Computed values

With r2SCAN, we obtain for GdTaO4 [P2/c] (+2% biaxial strain in the (001) plane, other dimensions held) a largest spin moment on one atom of 6.933 μB, an energy relative to the unstrained cell of 10.33 meV/atom and a mean in-plane stress, positive in tension of 6.179 GPa. Calculations on rhombohedral Cd2Zn3STe4 [R3m] with r²SCAN+rVV10+SOC yield a formation energy of -0.53 eV/atom. Calculations on monoclinic HfZrTiSe5S [Cm] with r²SCAN+D3(BJ) yield a density of 5.746 g/cm³, a mean distance to the nearest neighbour of 2.568 Å, a lattice constant a of 13.85 Å, a lattice constant b of 3.678 Å, a lattice constant c of 8.808 Å and a β of the conventional cell of 106.4 °. With r2SCAN, we obtain for rhombohedral barium magnesium aluminum oxide (Ba2MgAl2O6) [R-3m] a volume of 14.7 Å³/atom. With HSE06, we obtain for Ga2AlNP2 [I-4m2] a calculated band gap of 1.53 eV. Calculations on TiPd4 [I4/m] (on the lattice of CrPd4) with r2SCAN yield a density of states within about 0.2 eV of the Fermi level of 0.956 states/eV per atom. Calculations on tetragonal intermetallic Ag2Au3Zn [P4/mmm] with PET-OMat-S (machine-learned potential) yield an elastic constant C44 of 38.34 GPa, a Poisson's ratio (Hill average) of 0.410, a longitudinal speed of sound in a polycrystal of 3.155 km/s, a transverse speed of sound in a polycrystal of 1.235 km/s and an elastic Debye temperature of 161.1 K. With r2SCAN, we obtain for monoclinic scandium gallium aluminum oxide (ScGa2AlO6) [C2/m] a mean electron effective mass of 0.37 m_e. Calculations on Zn2Sn3O8 [C2/m] with r2SCAN yield a mean distance from Zn to its 5 nearest neighbours of 2.114 Å. Calculations on Sr2Ga3Al5 [P-4m2] with r²SCAN+rVV10 yield a volume of 21.3 Å³/atom. With HISS+SOC, we obtain for cubic intermetallic AlRuPdIn [F-43m] (remark: without LO-TO splitting) a highest zone-center phonon frequency of 248 cm-1. With HSE06, we obtain for orthorhombic intermetallic Cr3Ru [Immm] (remark: without LO-TO splitting) a highest zone-center phonon frequency of 334 cm-1. Calculations on rhombohedral LiAlS2 (lithium aluminum disulfide) [R-3m] with PBEsol yield an elastic constant C13 of 24.35 GPa, an elastic constant C33 of 105.6 GPa, an elastic constant C44 of 36.51 GPa, a Poisson's ratio (Hill average) of 0.205, a longitudinal speed of sound in a polycrystal of 7.142 km/s and a transverse speed of sound in a polycrystal of 4.352 km/s. With HSE06+BSE, we obtain for trigonal magnesium zinc oxide (Mg2ZnO3) [P3m1] (under 12 GPa) a refractive index at 589 nm with excitons of 1.838. Calculations on cubic zirconium copper sulfide (ZrCu3S4) [P-43m] with PBEsol yield a lowest optical phonon at the zone centre (negative if imaginary) of 79.55 cm⁻¹, an electron-phonon coupling constant λ of 0.470 and an electrons' mean free path at 300 K of 2.245 nm. Calculations on tetragonal intermetallic FeCd2Ag [P4/mmm] (+3% (001) biaxial strain, out-of-plane dimension fixed) with HSE06 yield a calculated band gap of 0.00 eV. With CHGNet 0.3.0 (machine-learned potential), we obtain for tetragonal intermetallic CoPd3 [P4/mmm] (ε_biax = -1% in the (001) plane) a volume of 14.3 Å³/atom. Calculations on VS2 [R3m] (-3.6% uniaxial strain along [1-100]) with rVV10 yield a density of states within about 0.2 eV of the Fermi level of 0.445 states/eV per atom, a mean Fermi velocity of 1.741 10⁵ m/s, a spin polarisation near the Fermi level of -47.74 %, a largest spin moment on one atom of 0.759 μB, an energy relative to the unstrained cell of 10.82 meV/atom and a uniaxial stress, positive in tension of -5.502 GPa. With r2SCAN, we obtain for elemental silicon-III (ε_biax = -1.6% in the (001) plane) a volume of 17.9 Å³/atom. As measured, unstrained Si (Ia-3) has a volume of 18.26 Å³/atom (diffraction). Calculations on tetragonal cesium zinc phosphide (CsZn4P3) [P4/mmm] with PBEsol yield a lowest optical phonon at the zone centre (negative if imaginary) of 49.35 cm⁻¹. With r2SCAN, we obtain for tetragonal rubidium zirconium bromide (Rb2ZrBr6) [I4/m] a static dielectric constant of 7.6. Calculations on TiAl [P-6m2] with EAM (force field) yield a volume of 17.6 Å³/atom. With LDA, we obtain for rhombohedral CdAl4P4Te [R3m] (uniaxial strain ∥ [11-20]: -1%) an energy relative to the unstrained cell of 0.754 meV/atom and a uniaxial stress, positive in tension of -1.051 GPa. Calculations on Nb2IrCo3 [R-3m] with r2SCAN yield a lowest optical phonon at the zone centre (negative if imaginary) of -94.36 cm⁻¹.